Calculated properties

TaSSe (space group P-3m1) (P-3m1 order with 25% unlike pairs) was studied in PBE+D3(BJ) (remark: doubtful), where its electronic density of states near the Fermi level (within about 0.4 eV) equals 0.639 states/eV per atom.
Within GGA-PBEsol, Co4NiSi10 (space group Immm) is found to have an electronic density of states near the Fermi level (within about 0.4 eV) of 0.294 states/eV per atom.
MgCo6Ga6 (space group P6/mmm) was studied in r²SCAN, where its electronic density of states near the Fermi level (within about 0.4 eV) equals 0.527 states/eV per atom, its spin polarisation in the vicinity of the Fermi level equals -46.65 % and its largest atomic spin magnetic moment equals 1.641 μ_B.
Ge2Si9C (space group P3m1) (+1.6% biaxial (0001) strain at constant perpendicular cell length) was studied in GFN1-xTB (tight binding), where its electronic density of states near the Fermi level (within about 0.4 eV) equals 0.169 states/eV per atom, its total energy per atom referenced to zero strain equals 7.539 meV atom⁻¹ and its mean biaxial stress (tension positive) equals 3.437 GPa.
Ge2C (space group P3m1) (at 6 GPa) was studied in GFN1-xTB (tight binding), where its electronic density of states near the Fermi level (within about 0.4 eV) equals 0.134 states/eV per atom.
Within AM05, Zr4Al3C6 (space group P63/mmc) (-3% uniaxial strain along [0001]) is found to have an electronic density of states near the Fermi level (within about 0.4 eV) of 0.095 states/eV per atom.
LiSr2Ge3 (space group Pnnm) ([010] axis strained by -3%, remaining dimensions unchanged) was studied in GGA-PBE, where its electronic density of states near the Fermi level (within about 0.4 eV) equals 0.237 states/eV per atom.
Within r²SCAN, Nb2MoO6 (space group P42/mnm) (uniaxially strained by -2.25% along [001]) is found to have an electronic density of states near the Fermi level (within about 0.4 eV) of 0.348 states/eV per atom, a total energy per atom referenced to zero strain of 5.681 meV atom⁻¹ and a σ_uniaxial (tensile > 0) of -7.219 GPa.
Au10InBi (space group C2) (-1% equibiaxial strain in (100)) was studied in GGA-PBEsol, where its electronic density of states near the Fermi level (within about 0.4 eV) equals 0.289 states/eV per atom, its total energy per atom referenced to zero strain equals 1.905 meV atom⁻¹ and its mean biaxial stress (tension positive) equals -1.648 GPa.
Experiment gives unstrained Fe5B2P (tetragonal, I4/mcm) an ordered moment of 1.73 μB (for Fe, magnetization). Fe5B2P (space group I4/mcm) (+4.5% equibiaxial strain in (001)) was studied in LDA, where its electronic density of states near the Fermi level (within about 0.4 eV) equals 1.097 states/eV per atom, its spin polarisation in the vicinity of the Fermi level equals -34.65 % and its largest atomic spin magnetic moment equals 1.659 μ_B.
Within optB88-vdW, ordered Hf0.25Zr0.25Ti0.5GeSi (space group C222) (uniaxially strained by -1.5% along [010]) is found to have an electronic density of states near the Fermi level (within about 0.4 eV) of 0.356 states/eV per atom.
Within rev-vdW-DF2, TaReS4 (space group P-3m1) (at 6 GPa) is found to have an electronic density of states near the Fermi level (within about 0.4 eV) of 0.700 states/eV per atom.
MnTi2O4 (space group Fd-3m) was studied in GGA-PBEsol, where its electronic density of states near the Fermi level (within about 0.4 eV) equals 0.532 states/eV per atom, its spin polarisation in the vicinity of the Fermi level equals -31.20 % and its largest atomic spin magnetic moment equals 3.592 μ_B.
LaTe2 (space group P4/nmm) was studied in LDA, where its electronic density of states near the Fermi level (within about 0.4 eV) equals 0.203 states/eV per atom.
Nb2W2Se5Te3 (space group P3m1) (+1% biaxial strain in the (0001) plane, other dimensions held) was studied in rev-vdW-DF2, where its electronic density of states near the Fermi level (within about 0.4 eV) equals 0.421 states/eV per atom, its total energy per atom referenced to zero strain equals 2.292 meV atom⁻¹ and its mean biaxial stress (tension positive) equals 1.752 GPa.
ordered Mg0.5Hg0.5Te (space group Fd-3m) was studied in r²SCAN, where its electronic density of states near the Fermi level (within about 0.4 eV) equals 0.409 states/eV per atom.
A two-dimensional crystal of CrNbS4 was studied in GGA-PBE, where its electronic density of states near the Fermi level (within about 0.4 eV) equals 0.372 states/eV per atom and its largest atomic spin magnetic moment equals 2.285 μ_B.
Within PBE+D3(BJ), Hf2Zr2Se5Te3 (space group Pm) (+1.2% biaxial strain in the (100) plane) is found to have an electronic density of states near the Fermi level (within about 0.4 eV) of 0.216 states/eV per atom, a total energy per atom referenced to zero strain of 1.640 meV atom⁻¹ and a mean biaxial stress (tension positive) of 0.871 GPa.
Pt2Ge (space group Pnma) (on the lattice of Co2Ge) was studied in GGA-PBEsol, where its electronic density of states near the Fermi level (within about 0.4 eV) equals 0.319 states/eV per atom.
Hf6CN5 (space group P-3m1) (+1% uniaxial strain along [1-100], other dimensions held) was studied in GGA-PBEsol, where its electronic density of states near the Fermi level (within about 0.4 eV) equals 0.273 states/eV per atom, its total energy per atom referenced to zero strain equals 1.681 meV atom⁻¹ and its σ_uniaxial (tensile > 0) equals 4.853 GPa.
Within RPBE, ordered Pb2ZnSe2Te0.5S0.5 (space group Amm2) (remark: doubtful) is found to have an electronic density of states near the Fermi level (within about 0.4 eV) of 0.065 states/eV per atom.
FePt2Ni9 (space group Cmmm) (+4.5% biaxial strain in the (001) plane, other dimensions held) was studied in GGA-PBE, where its electronic density of states near the Fermi level (within about 0.4 eV) equals 1.384 states/eV per atom, its spin polarisation in the vicinity of the Fermi level equals -61.92 %, its largest atomic spin magnetic moment equals 3.002 μ_B, its total energy per atom referenced to zero strain equals 56.31 meV atom⁻¹ and its mean biaxial stress (tension positive) equals 15.27 GPa.
Within WC, TiNb2N3 (space group P4/mmm) (+3.38% shear strain between [110] and [001]) is found to have an electronic density of states near the Fermi level (within about 0.4 eV) of 0.465 states/eV per atom.
Within LDA (VWN), HfZr2Ti3N6 (space group Cm) is found to have an electronic density of states near the Fermi level (within about 0.4 eV) of 0.376 states/eV per atom.